{"compound": "rhombohedral lithium nitrate (LiNO3)", "space_group": "R-3c, rhombohedral", "experiment": "a = 4.692, c = 15.215 Å (single crystal, single-crystal X-ray diffraction)", "method": "DFT-PBEsol", "unit-cell edge length a [Å]": 4.691, "c-axis length [Å]": 14.954}
{"compound": "rhombohedral alane (AlH3)", "space_group": "R-3c, rhombohedral", "experiment": "a = 4.449, c = 11.804 Å (powder)", "method": "DFT (LDA)", "unit-cell edge length a [Å]": 4.295, "c-axis length [Å]": 11.687}
{"compound": "FeBr2", "space_group": "P-3m1", "experiment": "a = 3.772 Å (CdI2 type)", "method": "DFT (r2SCAN)", "unit-cell edge length a [Å]": 3.763, "c-axis length [Å]": 6.477}
{"compound": "famatinite-type Cu3SbSe4", "experiment": "a = 5.654, c = 11.256 Å (298 K)", "method": "vdW-DF3-opt2", "unit-cell edge length a [Å]": 5.684, "c-axis length [Å]": 11.337}